Computed values

| compound | symmetry | experiment | functional | theoretical energy gap [eV] |
|---|---|---|---|---|
| rhombohedral potassium metaniobate | R3m | - | DD-r²SCANH with spin-orbit coupling | 4.33 |
| 2H delafossite copper aluminum dioxide | - | - | DD-r²SCANH with spin-orbit coupling | 3.96 |
| CeTiO₄ | P4/nbm | - | r²SCAN+rVV10 | 1.85 |
| RbCu₄PoS₂ | P4mm | - | r2SCAN | 0.00 |
| AgBr₅Cl₄ | I4̄ | - | r²SCAN+rVV10 | 1.78 |
| B3 aluminium antimonide | - | band gap 1.6 eV | an optimally tuned hybrid with spin-orbit coupling | 1.66 |
| CdSn₄Te₅ | P3m1 | - | HSE06 with spin-orbit coupling | 0.42 |
| Hf₂Ru₃As₂ | R3m | - | HSE06 | 0.00 |
| Tl₂Ni₃S₄ | Fmmm | - | HSE06 | 1.35 |
| LiNbS₂ | R3m | - | HSE06 | 1.20 |
| NiHfSe₂ | P3m1 | - | HSE06 | 0.53 |
| 3R-tungsten(IV) sulfide | R3m | optical gap 2.07 eV (3R) | HSE06 | 1.60 |
| AgBiO₂ | P2₁/m | - | HSE06 | 2.32 |
| Zn₂H₃(BF₄) | Cm | - | DD-RSH-CAM with spin-orbit coupling | 8.53 |
| HgInAlS4 | I-4 | - | an optimally tuned hybrid with spin-orbit coupling | 3.05 |
| LaBi₂O₄Cl | R3̄m | LaBi2O4Cl (P21/c): band gap 2.79 eV (powder, optical absorption edge) | HSE06 | 4.00 |